Calculated properties

According to DFT (PBEsol), CrHfAs₂ (#164) has a mean atomic volume of 17.6 Å^3/atom. According to DFT (r2SCAN), NiTe2 (Pnnm) has a mean atomic volume of 22.8 Å^3/atom. In experiments on NiTe2 (P-3m1), the volume is 22.94 Å³/atom (diffraction). At the r2SCAN+D3(BJ) level, indium monosulfide (#216) shows a mean atomic volume of 30.0 Å^3/atom. As measured, InS (Pnnm) has a volume of 23.29 Å³/atom (diffraction). According to DFT (PBEsol), Ni₃Cu₂Ga (#10) has a mean atomic volume of 11.1 Å^3/atom. At the DFT (LDA) level, Zn₂BiSbO₆ (#148) shows a mean atomic volume of 13.0 Å^3/atom. At the DFT (r2SCAN) level, Sc2PbHfO6 (R3) shows a mean atomic volume of 13.0 Å^3/atom. At the hybrid DFT (HSE06) level, delafossite ScCuO₂ (#166) shows a mean atomic volume of 12.9 Å^3/atom. Measurements on ScCuO2 (R-3m) find a volume of 12.75 Å³/atom (diffraction). According to DFT (r2SCAN), TaW₃Mo₄ (#47) has a mean atomic volume of 16.0 Å^3/atom. According to DFT (PBEsol), BaZn₂O₃ (#71) has a mean atomic volume of 13.2 Å^3/atom. According to rigid-ion Morse (force field), magnesium orthogermanate (#122) has a mean atomic volume of 12.4 Å^3/atom. Experiment gives Mg2GeO4 (Fd-3m) a volume of 10.01 Å³/atom (diffraction). According to DFT (r2SCAN), V₃CuN (#221) has a mean atomic volume of 11.6 Å^3/atom. At the DFT (LDA) level, rhombohedral BaTiO3 (R3m) (+0.5% uniaxial strain along [11-20]) shows a mean atomic volume of 12.4 Å^3/atom. In experiments on unstrained BaTiO3 (R3m), the volume is 12.83 Å³/atom (diffraction).